Computed values

With r2SCAN, we obtain for Mg(IO3)2 [P21] a shear modulus G of 23.5 GPa, a modulus of elasticity of 57.2 GPa, a Poisson's ratio of 0.22, a theoretical density of 4.62 g/cm^3, an inverse volume compressibility of 26.3 GPa and a universal anisotropic index of 2.7. Experimentally, Mg(IO3)2 (P21) has a bulk modulus of 22.2 GPa (powder, high-pressure XRD).
With r2SCAN, we obtain for perovskite YGaO3 a shear modulus G of 94.3 GPa, a modulus of elasticity of 244 GPa, a Poisson's ratio of 0.30, a theoretical density of 6.25 g/cm^3, an inverse volume compressibility of 200 GPa and a universal anisotropic index of 0.18.
With r2SCAN, we obtain for YMgIn [P-62m] a shear modulus G of 44.3 GPa, a modulus of elasticity of 106 GPa, a Poisson's ratio of 0.20, a theoretical density of 4.97 g/cm^3, an inverse volume compressibility of 58.1 GPa and a universal anisotropic index of 0.25.
Calculations on Y2GaTe [Cmcm] with r2SCAN+rVV10 yield a shear modulus G of 44.1 GPa, a modulus of elasticity of 109 GPa, a Poisson's ratio of 0.24, a theoretical density of 5.94 g/cm^3, an inverse volume compressibility of 69.0 GPa and a universal anisotropic index of 0.59.
Calculations on In9GaBi2 [P4/mmm] with r2SCAN yield a shear modulus G of 4.3 GPa, a modulus of elasticity of 12.6 GPa, a Poisson's ratio of 0.45, a theoretical density of 7.80 g/cm^3, an inverse volume compressibility of 41.3 GPa and a universal anisotropic index of 5.7.
With r2SCAN, we obtain for calcium iron nitride (Ca11Fe2N10) [Cm] a shear modulus G of 30.4 GPa, a modulus of elasticity of 77.8 GPa, a Poisson's ratio of 0.28, a theoretical density of 2.87 g/cm^3, an inverse volume compressibility of 57.2 GPa and a universal anisotropic index of 0.86.
Calculations on Ca3Al2Ge3O12 [Ia-3d] with r2SCAN yield a shear modulus G of 93.9 GPa, a modulus of elasticity of 234 GPa, a Poisson's ratio of 0.25, a theoretical density of 4.36 g/cm^3, an inverse volume compressibility of 155 GPa and a universal anisotropic index of 0.00. Experimentally, it has a density of 4.37 g/cm³ (garnet, powder, buoyancy in n-octane).
Calculations on orthorhombic NH4BF4 with r2SCAN+rVV10 yield a shear modulus G of 10.3 GPa, a modulus of elasticity of 27.2 GPa, a Poisson's ratio of 0.32, a theoretical density of 2.06 g/cm^3, an inverse volume compressibility of 25.1 GPa and a universal anisotropic index of 1.6. In the lab, it shows a density of 1.871 g/cm³ (orthorhombic, 288 K) and a bulk modulus of 15.7 GPa.